Computed values

Experiment gives unstrained ZrTiO4 (orthorhombic, Pbcn) a density of 5.15 g/cm³ (theoretical density from unit cell). With DFT-PBE, we obtain for zirconium titanate in I-4m2 (biaxially strained by +3% in the (001) plane) a lattice constant a of 4.037 Å, a lattice constant c of 9.900 Å, a density of 4.181 g/cm³, a mean distance to the nearest neighbour of 2.010 Å, a shortest distance from Ti to its first shell of neighbours of 1.962 Å and a longest distance from Ti to its first shell of neighbours of 2.045 Å.

With PBE+U, we obtain for Ni2MoO6 in P42/mnm a lattice constant a of 4.630 Å and a lattice constant c of 8.855 Å.

Calculations on Cd5HgSe6 in P-3m1 (under 1 GPa pressure) with DFT-PBEsol yield a lattice constant a of 3.957 Å, a lattice constant c of 19.52 Å, a density of 7.758 g/cm³, a mean distance to the nearest neighbour of 2.800 Å, a shortest distance from Se to its first shell of neighbours of 2.794 Å and a longest distance from Se to its first shell of neighbours of 2.835 Å.

Calculations on Ta2Nb5C7 in C2/m (C2/m ordering, 33% unlike pairs) with DFT-PBEsol yield a lattice constant a of 10.43 Å, a lattice constant b of 3.140 Å, a lattice constant c of 9.442 Å, a density of 9.825 g/cm³, a mean distance to the nearest neighbour of 2.215 Å and a β of the conventional cell of 95.67 °.

Calculations on InGaAl2N4 in Cm (biaxially strained by -0.8% in the (001) plane) with DFT-PBE yield a lattice constant a of 11.85 Å, a lattice constant b of 3.226 Å, a lattice constant c of 5.672 Å, a density of 5.074 g/cm³, a mean distance to the nearest neighbour of 1.938 Å and a shortest distance from Al to its first shell of neighbours of 1.876 Å.

With DFT-PBEsol, we obtain for Ga3PAs2 in P3m1 a lattice constant a of 3.949 Å, a lattice constant c of 9.675 Å, a density of 4.957 g/cm³ and a mean distance to the nearest neighbour of 2.400 Å.

With DFT-PBEsol, we obtain for Ga3ScO6 in Cm a lattice constant a of 12.54 Å, a lattice constant b of 3.109 Å, a lattice constant c of 5.885 Å, a density of 5.205 g/cm³, a mean distance to the nearest neighbour of 1.879 Å and a β of the conventional cell of 103.2 °.

With DFT (r2SCAN), we obtain for CdHg3Zn2O6 in P3m1 a lattice constant a of 3.424 Å, a lattice constant c of 18.07 Å, a density of 8.516 g/cm³, a mean distance to the nearest neighbour of 2.076 Å, a shortest distance from Hg to its first shell of neighbours of 2.177 Å and a longest distance from Hg to its first shell of neighbours of 2.273 Å.

Calculations on ScSr2VO6 in P4/mmm (under 4 GPa pressure) with DFT-PBE yield a lattice constant a of 3.979 Å, a lattice constant c of 7.847 Å, a density of 4.908 g/cm³, a mean distance to the nearest neighbour of 2.082 Å, a shortest distance from Sr to its first shell of neighbours of 2.752 Å and a longest distance from Sr to its first shell of neighbours of 2.837 Å.

With DFT-PBE, we obtain for Co2NiSi6 in P-3m1 (biaxially strained by +2.4% in the (11-20) plane) a lattice constant a of 3.842 Å, a lattice constant c of 9.574 Å, a density of 4.784 g/cm³, a mean distance to the nearest neighbour of 2.326 Å, a shortest distance from Si to its first shell of neighbours of 2.315 Å and a longest distance from Si to its first shell of neighbours of 2.797 Å.

Calculations on DyYMn2O6 in P3 with PBE+U yield a lattice constant a of 6.218 Å and a lattice constant c of 11.54 Å.

Calculations on In5Al2N7 in C2 (biaxially strained by +0.8% in the (001) plane) with DFT-PBEsol yield a lattice constant a of 10.85 Å, a lattice constant b of 4.839 Å, a lattice constant c of 7.506 Å, a density of 6.171 g/cm³, a mean distance to the nearest neighbour of 2.012 Å and a shortest distance from In to its first shell of neighbours of 2.143 Å.

With DFT-PBE, we obtain for RhCo in R-3m (biaxially strained by +2.4% in the (11-20) plane) a lattice constant a of 2.687 Å, a lattice constant c of 13.04 Å, a density of 10.07 g/cm³, a mean distance to the nearest neighbour of 2.613 Å, a shortest distance from Rh to its first shell of neighbours of 2.613 Å and a longest distance from Rh to its first shell of neighbours of 2.687 Å.

Calculations on InAgO in Cmme (at 15 GPa) with DFT-PBEsol (remark: doubtful) yield a lattice constant a of 6.895 Å.

Calculations on Ca3V2O5F2 in I4/mmm with PBE+U yield a lattice constant a of 3.927 Å and a lattice constant c of 20.17 Å.

As measured, LaBr3 (P63/m) has a = 7.971, c = 4.522 Å and a density of 5.057 g/cm³ (298 K). With DFT-PBE, we obtain for hexagonal lanthanum bromide in P63/m a lattice constant a of 8.140 Å, a lattice constant c of 4.498 Å, a density of 4.872 g/cm³ and a mean distance to the nearest neighbour of 3.103 Å.

Calculations on IrWO4 in Cmmm (under 5 GPa pressure) with DFT-PBEsol yield a lattice constant a of 6.484 Å, a lattice constant b of 6.631 Å, a lattice constant c of 2.990 Å, a density of 11.37 g/cm³, a mean distance to the nearest neighbour of 1.951 Å and a mean distance from the Ir site to its 6 nearest neighbours of 1.993 Å.

With DFT-PBE, we obtain for Pb2HfSnO6 in P4/mmm (under 5 GPa pressure) a lattice constant a of 4.110 Å, a lattice constant c of 8.149 Å, a density of 9.743 g/cm³, a mean distance to the nearest neighbour of 2.211 Å and a mean distance from the Sn site to its 6 nearest neighbours of 2.045 Å.

With DFT-PBE, we obtain for NaLiTaNbO6 in R3 a lattice constant a of 5.401 Å, a lattice constant c of 13.95 Å, a density of 5.651 g/cm³, a mean distance to the nearest neighbour of 1.976 Å, a shortest distance from Li to its first shell of neighbours of 2.172 Å and a longest distance from Li to its first shell of neighbours of 2.302 Å.

With DFT-PBE, we obtain for Zr4Mo5Fe3 in C2/m (uniaxial strain ε = +2% along [010]) a lattice constant a of 9.116 Å, a lattice constant b of 5.322 Å, a lattice constant c of 8.918 Å, a density of 8.249 g/cm³, a mean distance to the nearest neighbour of 2.727 Å and a shortest distance from Fe to its first shell of neighbours of 2.551 Å.

Calculations on a 2D sheet of WMoS4 (in-plane uniaxial ε = +3%, ⊥ shortest lattice translation) with DFT-PBEsol yield a lattice constant a of 3.125 Å, a lattice constant b of 5.609 Å, a mean distance to the nearest neighbour of 2.395 Å, a height between the outermost atoms of 3.099 Å, a shortest distance from Mo to its first shell of neighbours of 2.393 Å and a longest distance from Mo to its first shell of neighbours of 2.425 Å.

With DFT (r2SCAN), we obtain for ScNbCS in R3m a lattice constant a of 3.347 Å, a lattice constant c of 17.80 Å, a density of 5.250 g/cm³, a mean distance to the nearest neighbour of 2.334 Å, a shortest distance from S to its first shell of neighbours of 2.600 Å and a longest distance from S to its first shell of neighbours of 2.686 Å.

As measured, SrCu2O3 (Cmmm) has a = 3.931, b = 11.563, c = 3.493 Å (powder, diffraction, on the paper's own axes). With DFT-PBE, we obtain for SrCu2O3 in Cmmm (-3% biaxial strain in the (001) plane) a lattice constant a of 3.862 Å, a lattice constant b of 11.23 Å, a lattice constant c of 3.638 Å, a density of 5.529 g/cm³, a mean distance to the nearest neighbour of 1.992 Å and a shortest distance from Cu to its first shell of neighbours of 1.857 Å.

Calculations on Li5Sb in R32 (biaxially strained by -0.8% in the (0001) plane) with DFT-PBE yield a lattice constant a of 5.075 Å, a lattice constant c of 14.63 Å, a density of 2.388 g/cm³, a mean distance to the nearest neighbour of 2.874 Å, a shortest distance from Li to its first shell of neighbours of 2.858 Å and a longest distance from Li to its first shell of neighbours of 3.104 Å.